First-principles data

| compound | space group | case | functional | remark | result | expt. |
|---|---|---|---|---|---|---|
| MnWN₂ | P6₃/mmc | - | GGA-PBEsol | - | electronic density of states near the Fermi level (within about 0.4 eV) 0.432 states/eV per atom; degree of spin polarisation around EF -6.15 %; maximum site-projected spin moment 2.225 Bohr magnetons | - |
| Pb₂CdSe₂Te | P-3m1 | neutral lead-site vacancy, 24-atom host supercell | r²SCAN | - | mean outward displacement of first-shell atoms from the defect site 0.045 Å; maximum host-atom displacement 0.171 Å | - |
| Sc₃Cu₇Zn₂ | R-3m | - | MACE-MPA-0 (machine-learned potential) | - | bulk modulus B 103 GPa | - |
| wadsleyite (Mg2SiO4) | Imma | - | TPSS | - | calculated largest spacing between adjacent energy levels near the Fermi level 4.899 eV; calculated E_LUMO − E_HOMO 4.899 eV | Mg2SiO4 (forsterite, Pnma): band gap 7.8 eV |
| Hf₂Ge | I4/mcm | (101) facet, 8.2 Å thin film | HSE06 | - | calculated band gap 0.00 eV | bulk Hf2Ge (I4/mcm): band gap 0 eV (metallic, no gap) |
| antimony(III) selenide | C2/m | - | BEEF-vdW | - | polycrystalline shear modulus in the Voigt-Reuss-Hill approximation 11.21 GPa; aggregate Young's modulus Y (VRH) 27.54 GPa; νH 0.229 | - |
| Sc₄RuZnGa₂ | R-3m | iridium at the ruthenium position, 1/4 substitution | r²SCAN+D3(BJ)-ATM | - | electronic density of states near the Fermi level (within about 0.4 eV) 0.429 states/eV per atom | - |
| InGa5N4As2 | Cm | neutral N-on-As antisite (next to 3 Ga and 1 In), 36-atom cell, from the pure elements | HSE06 | doubtful: it includes the strain energy of another functional's geometry | formation enthalpy -0.47 eV | - |
| ScAsO₃ | R3m | - | r²SCAN | - | bulk modulus B 93 GPa | - |
| ScTi3Co16Au4 | P-43m | - | r²SCAN | doubtful | calculated band gap 0.00 eV | - |
| IrRhZnSn | F-43m | (110) facet, 11.0 Å thin film | LDA | - | electronic density of states near the Fermi level (within about 0.2 eV) 0.474 states/eV per atom | - |
| MgScPdNi | F-43m | neutral nickel-site vacancy, 32-atom cell, μi = μi(pure element) | r²SCAN+rVV10 | - | formation enthalpy 0.70 eV | - |